When LaBiSe (111) (P4/nmm, No. 129) is calculated with r2SCAN, the ionization energy is 3.65 eV.

Measurements on InVO4 (Cmcm) find a volume of 13.53 Å³/atom (diffraction). When InVO4-I is calculated with r2SCAN, the volume is 13.8 Å³ per atom.

We ran HSE06 on V15GeP64 (C2, No. 5) and found that its calculated band gap is 0.64 eV.

We ran HSE06 on La2Mn6CrRh7O24 (R-3) (remark: the magnetic order is undecided) and found that its largest atomic moment is 3.32 μB, its magnetisation is 0.08 T and its lead of parallel spins over the best other order is -9 meV per magnetic atom.

We ran r2SCAN on HfCo3Si2 (C2/m, No. 12) and found that its density is 9.02 g/cm³, its energy above competing phases is 39 meV/atom, its cohesive energy is 5.55 eV/atom and its states at Fermi level is 0.41 per eV per atom.

When Sb2O5 (100) (C2/c, No. 15) is calculated with r2SCAN, the surface energy is 0.97 J/m².

When MoGeSi (P4/nmm) (elements: metals) is calculated with r2SCAN, the energy of the cheapest swap of two unlike atoms is 0.18 eV.

When La3ScO6 (111) (Ia-3, No. 206) is calculated with r2SCAN, the ionization energy is 4.82 eV.